DFT results

Compound & Symmetry & Case & experiment & Functional & Result \\
\hline
K-Mn-Sn compound K$_{3}$Mn$_{2}$Sn$_{2}$ & P6/mmm, hexagonal & - & - & r²SCAN & formation energy 0.25 eV/atom \\
CsBiS$_{2}$ (cesium bismuth sulfide) & R-3m, rhombohedral & - & CsBiS2 (β, CsSbS2 type, P21/c): band gap = 1.43 eV & HSE06 with spin-orbit coupling & calculated band gap 1.41 eV \\
KYbO$_{2}$ (potassium ytterbium oxide) & I-42d, tetragonal & - & KYbO2 (R-3m): saturation moment per atom = 0.3675 μB (powder, 0.54 K, pulsed-field magnetization) & r²SCAN & largest atomic moment 0.95 μB; magnetisation 0.15 T; lead of parallel spins over the best other order 0.0 meV per magnetic atom \\
KAuO2 & Cmcm & - & - & HSE & calculated least direct gap 3.71 eV \\
CuPaN$_{2}$ (copper protactinium nitride) & R-3m, rhombohedral & - & - & r²SCAN+rVV10 & formation energy -1.21 eV/atom \\
LiTl$_{2}$InF$_{6}$ (lithium thallium indium fluoride) & Fm-3m, cubic & - & - & PBE0 & formation energy -2.42 eV/atom \\
YBiTeSe2 & R3m & - & - & HSE & calculated least direct gap 1.44 eV \\
NbNBr & P2$_{1}$/m, monoclinic & NM calculation & - & r²SCAN+rVV10 & volume 19.2 Å³/atom \\
SrMnP2 & P21/m & - & - & r²SCAN linear response & Curie-Weiss temperature by linear response -3221 K \\
SrLu2O4 & Cmcm & - & - & HSE & formation energy -3.40 eV/atom \\
FeNbO$_{4}$ (iron orthoniobate) & C2/m, monoclinic & - & volume = 12.11 Å³/atom (diffraction) & r²SCAN+rVV10 & volume 12.7 Å³/atom \\
ordered PbHf$_{0.5}$Ti$_{0.5}$O$_{3}$ & Pmm2, orthorhombic & - & - & HSE & net magnetic moment 0.00 μB/atom \\